DFT results

| formula | space group | system | theory | remark | result | expt. |
|---|---|---|---|---|---|---|
| intermetallic TaWMo2 | P2/m, monoclinic | - | DFT-PBE | - | a-axis lattice constant 2.786 Å; lattice parameter b 4.505 Å; c 5.315 Å; calculated density 14.07 g/cc; mean nearest-neighbor separation 2.761 Å; lattice angle β of the conventional cell 99.97 ° | - |
| beta-Ga2Se3 | Cc | -0.5% biaxial strain in the (100) plane | HSE06@PBE | - | calculated electronic band gap 1.81 eV | unstrained Ga2Se3 (Cc): band gap = 2.28 eV (optical absorption edge) |
| aluminum tantalum oxide AlTaO4 | C2/c, monoclinic | +2.25% isotropic strain within the (001) plane | DFT-PBEsol | - | maximum first-shell bond length around aluminum 1.815 Å; strain along the (001) plane normal -2.555 % | - |
| TiMoN2 | Cc | -0.75% biaxial strain in the (100) plane | DFT-r2SCAN | - | atomic volume 9.8 Å³ per atom | - |
| CoAuInBi | Pmn21 | +1.5% shear strain between [001] and [010] | DFT-PBEsol | - | calculated electronic band gap 0.00 eV | - |
| ZnSiN2 | R3m, rhombohedral | - | DFT-PBEsol | - | frequency of the lowest Γ-point optical mode (negative values denote imaginary frequencies) 163.9 cm^-1 | - |
| AlGaNAs | P3m1, trigonal | constrained to the GaAlNP lattice | DFT-PBEsol | doubtful: differences from other cells or methods may come from unequal k-meshes, smearings or other settings; without LO-TO splitting | highest Γ-point phonon frequency 572 cm^-1 | - |
| alpha-BeCl2 | - | - | PBE+D3(BJ) | - | calculated electronic band gap 6.47 eV | - |
| ordered Zn0.875Hg0.125Se0.75Te0.25 | Amm2, orthorhombic | - | DFT-PBEsol | - | heat of formation -0.53 eV atom⁻¹ | - |
| L12 Pt3In | Pm-3m | -1.6% biaxial strain in the (111) plane | DFT-r2SCAN | doubtful: it includes the strain energy of another functional's geometry | E_strain 18.50 meV/atom | - |
| zirconium cobalt iridium antimonide Zr4CoIr3Sb4 | P-43m, cubic | constrained to the Ti4CoIr3Sb4 lattice | DFT-PBEsol | - | mean nearest-neighbor separation 2.577 Å; mean Zr-site bond distance (CN = 10) 2.858 Å | - |
| B2 LaCd | - | - | DFT-PBEsol | - | DOS within ~0.2 eV of EF 1.303 states/eV per atom; Fermi-surface average of vF 3.331 10⁵ m/s; Voigt–Reuss–Hill shear modulus 18.16 GPa; E_VRH 48.59 GPa; c11 58.05 GPa; c12 45.75 GPa | - |
| Ti3Co3GeSi2 | P-62m | +2% uniaxial strain along [1-100] | SCAN | - | magnetization M 0.17 μB per atom | - |
| NbTaSrBa3O9 | P3m1, trigonal | - | MACE-MPA-0 (machine-learned potential) | - | atomic volume 16.2 Å³ per atom | - |
| B4 MgO | - | -0.8% strain applied along the [1-100] axis | DFT-PBEsol | without LO-TO splitting | highest Γ-point phonon frequency 528 cm^-1 | unstrained MgO (rocksalt, Fm-3m): highest zone-centre phonon = 396 cm⁻¹ (single crystal, 300 K, infrared spectroscopic ellipsometry) |
| zinc selenide ZnSe | P4/nmm, tetragonal | +1.5% isotropic strain within the (001) plane | r2SCAN+D3(BJ) | - | frequency of the lowest Γ-point optical mode (negative values denote imaginary frequencies) 83.50 cm^-1 | - |